Simulation summary

sodium tetrafluoroaurate(III) (NaAuF4) in I4/mcm, under biaxial strain of -1% in the (110) plane by PBE0@PBE → theoretical band gap 4.84 eV
CdO6Si2Zn in R3, under biaxial strain of +4.5% in the (0001) plane by HSE06@PBE → theoretical band gap 4.21 eV
Li2TaNbO6 in R3 by HSE06@PBE → theoretical band gap 5.47 eV
Cs6OCl4 in R-3c by LAK → theoretical band gap 2.34 eV
BiNbO6Sn2, nanosheet, biaxial strain ε_∥ = +1.6% by DFT-HSE06 → theoretical band gap 3.72 eV
As2HfOs2Ti in Amm2, under biaxial strain of +1% in the (100) plane by DFT (LDA) → theoretical band gap 0.00 eV
GeSiZr in F222 by DFT-PBE → theoretical band gap 0.00 eV
yttrium indate (YInO3) in R3c by DFT-HSE06 → theoretical band gap 4.24 eV [experiment: YInO3 (P63cm): band gap 3.8 eV (powder, diffuse reflectance edge)]
Sn4C3Ge in P3m1, +2% uniaxial strain along [1-100], other dimensions held by rev-vdW-DF2 → theoretical band gap 0.00 eV
GeO6Si2 in C222 by HSE06@PBE → theoretical band gap 6.66 eV
cubic perovskite barium ruthenium trioxide in Pm-3m, shear strain of +0.75% between the [110] and [001] directions by DFT-PBE → theoretical band gap 0.00 eV
tungsten triselenide (WSe3) in P-421m, (001)-plane biaxial strain: +1.6%, cell clamped out of plane by DFT-HSE06 → theoretical band gap 0.80 eV
ordered Mg0.5Zn0.5O in P3m1 by DFT-r2SCAN → theoretical band gap 2.14 eV [experiment: Mg0.5Zn0.5O (alloy): band gap 4.5 eV (film)]
SSeSn, nanosheet, ΔL/L_0 = +1.5% along the in-plane direction orthogonal to a shortest lattice vector, other dimensions clamped by vdW-DF2 → theoretical band gap 0.70 eV
WSSe in P-3m1, +1% uniaxial strain along [11-20] by PBE+D3(BJ) → theoretical band gap 0.72 eV [experiment: WSSe (P3m1): optical gap 1.9 eV (film, 1 layer, 0 K, photoluminescence)]
demicheleite-(Cl) (bismuth sulfide chloride) in Pnma by optB88-vdW → theoretical band gap 1.75 eV [experiment: band gap 1.89 eV (SbSI type)]
InAl2P2As in Imm2, on the lattice of GaAl2P2As by DFT-PBE → theoretical band gap 1.26 eV
GeSb2Se4, nanosheet, uniaxial strain ε_yy = +1%, y in-plane and ⊥ shortest lattice vector by HSEsol (remark: doubtful: the step to a band edge, which was taken from another method's bands, may not hold here) → theoretical band gap 0.35 eV
ordered Ge0.5Si0.5O2 in Cm, Cm-type order, 50% pairs of dissimilar atoms by PBEsol+D3 → theoretical band gap 4.05 eV
Ba2O6SnZr in P4/mmm by HSE06@PBE → theoretical band gap 5.07 eV [experiment: BaZr0.5Sn0.5O3 (alloy, Pm-3m): band gap 4.2 eV (UV-vis diffuse reflectance at room temperature)]
BaCl4Sn in R-3m by DFT-HSE06 → theoretical band gap 4.67 eV
ordered In0.25Ga0.75Te in P3m1 by PBE+D3(BJ) → theoretical band gap 0.23 eV
RbCl in Pm-3m, +3% biaxial strain in the (111) plane by DFT-PBE → theoretical band gap 4.63 eV [experiment: unstrained RbCl (rock salt, Fm-3m): band gap 8.5 eV (mostly low-temperature values)]
AsB3Sb2 in Imm2, under biaxial strain of +0.75% in the (001) plane by DFT-PBEsol → theoretical band gap 0.57 eV